## HgPF$_6$Br [P1], nanosheet, 2 monolayers
HSE06+D3 results
calculated band gap: 1.12 eV

## TiS2 [C2/m], sheet, 4 layers
r2SCAN+D3(BJ) results
remark: doubtful: the gap is so narrow that the bands may be crossed or inverted
calculated band gap: 0.14 eV
observed: TiS2 (P-3m1): band gap = 1.0 eV (film, 1 layer, ARPES)